Ca₃AsP (P2₁/c) by HSE06 -> calculated band gap 1.47 eV
wurtzite zinc telluride (P6₃mc) by GW (G0W0@r2SCAN) -> calculated band gap 2.63 eV [experimental value: ZnTe (P63mc): band gap 2.3 eV (nanostructure, micro-photoluminescence of single nanowires at room temperature)]
TaV₃Mo₆ (P1̄) by r²SCAN -> calculated band gap 0.00 eV
In₂CrTiF₈ (P1̄) by HSE06 -> calculated band gap 2.51 eV
La₂CoInBi (P4/mmm) by r2SCAN+rVV10 -> calculated band gap 0.00 eV
Ba₅As₃ (C2/m) by r2SCAN+rVV10 -> calculated band gap 0.00 eV
Ba₂Ir₃O₈ (C2/m) by HSE06 -> calculated band gap 1.39 eV
TbAg(C₂O₄)(SO₄)·H₂O (C2/m) by GW (G0W0@r2SCAN) (remark: 4f levels left out) -> calculated band gap 5.88 eV